Simulation summary

NbRh (#123), +3.6% [100]/[001] shear strain
functional: optB88-vdW
theoretical band gap: 0.0 eV
experiment: unstrained NbRh (L1_0, P4/mmm): band gap 0 eV (a metal, no gap)

AsP3 (P1)
functional: DFT-LDA
theoretical band gap: 0.0 eV

Ta3RuN4 (#164)
functional: HSE06 hybrid DFT
theoretical band gap: 0.0 eV

Li2CdPbO4 (#121)
functional: CAM-B3LYP+SOC
theoretical band gap: 4.9 eV

Cd2Zn3Te5 (I-4m2)
functional: r²SCAN0
theoretical band gap: 2.7 eV
experiment: Cd0.4Zn0.6Te (alloy, zinc blende, F-43m): optical gap 1.7 eV (film, direct; thermally evaporated, annealed at 400 C in Ar, UV-VIS-NIR spectroscopy)

Ga2Al2N3Sb (#35)
functional: SCAN
theoretical band gap: 0.0 eV

Zr3Pt2 (#164)
functional: HSE06 hybrid DFT
theoretical band gap: 0.0 eV

orthorhombic tridymite (silica) (#20), -2% [001] uniaxial strain
functional: PBEsol0
theoretical band gap: 8.2 eV
experiment: unstrained SiO2 (quartz, P3121): band gap 9.0 eV (approximate)

AlSnTe3 (#162), at the lattice parameters of AlGeTe3
functional: SCAN
theoretical band gap: 0.6 eV

Sb2Te2Se (#71)
functional: r2SCAN meta-GGA
theoretical band gap: 0.0 eV
experiment: Sb2Te2Se (R-3m): band gap 0.34 eV (296 K, optical transmission)

LaCuOTe (P4/nmm)
functional: r²SCAN+D3(BJ)-ATM
theoretical band gap: 1.5 eV
experiment: band gap 2.31 eV (298 K, bulk sample)

Al2Se5 (#87), +0.5% (001) biaxial strain
functional: HISS
theoretical band gap: 2.6 eV